First-principles data

Q: What does PBE give for CdB2CGe [Pmn21] (remark: doubtful: it includes the strain energy of another functional's geometry)?
A: The formation energy is 0.5 eV atom⁻¹.

Task: estimate the PBE result for KCuF2 [P4/mmm].
Answer: formation energy -1.6 eV atom⁻¹

Task: estimate the PBE result for Ca₂PbHfO₆ [I4/m].
Answer: formation energy -2.5 eV atom⁻¹

Q: What does r²SCAN give for BaSnSTe [Pmm2] (remark: doubtful: it includes the strain energy of another functional's geometry)?
A: The formation energy is -1.1 eV atom⁻¹.

As measured, CsPbI3 (Pnma) has a formation enthalpy of -538.9 kJ/mol (solution calorimetry in DMSO).
Q: What does r²SCAN give for tetragonal cesium lead iodide (remark: doubtful: it includes the strain energy of another functional's geometry)?
A: The formation energy is -1.3 eV atom⁻¹.

Q: What does LDA give for Co₂RuSi [Fm3̄m]?
A: The formation energy is -0.1 eV atom⁻¹.

Q: What does PBE give for RhPtCo₃Al₁₀ [Pm] (remark: doubtful: it includes the strain energy of another functional's geometry)?
A: The formation energy is -0.5 eV atom⁻¹.

Q: What does RPBE give for TiCoAl₂ [P4/mmm] (remark: doubtful: it includes the strain energy of another functional's geometry)?
A: The formation energy is -0.5 eV atom⁻¹.

Q: What does PET-OMat-S (machine-learned potential) give for CdMnTe₂ [Pm]?
A: The formation energy is -0.3 eV atom⁻¹.

Task: estimate the PBEsol result for ordered Sn₀.₅Si₀.₅O₂ [Cc].
Answer: formation energy -2.1 eV atom⁻¹

Q: What does PBE give for HoV₄B [P6/mmm]?
A: The formation energy is 0.0 eV atom⁻¹.

Q: What does LDA give for Cd5S2SeTe2 [R3m] (remark: doubtful: it includes the strain energy of another functional's geometry)?
A: The formation energy is -0.5 eV atom⁻¹.

Q: What does PBE give for Ga₂Al₄NAs₅ [P3m1] (remark: doubtful: it includes the strain energy of another functional's geometry)?
A: The formation energy is -0.3 eV atom⁻¹.

Q: What does r2SCAN+D3(BJ) give for Al4N3P [P-6m2] (remark: doubtful)?
A: The formation energy is -0.3 eV atom⁻¹.

Q: What does r²SCAN give for ordered Hf₀.₅Zr₀.₅SSe [P1] (P1 ordering, 50% unlike pairs)?
A: The formation energy is -1.4 eV atom⁻¹.

Q: What does PBEsol give for Ga₅N₂P₂As [I4̄m2]?
A: The formation energy is -0.2 eV atom⁻¹.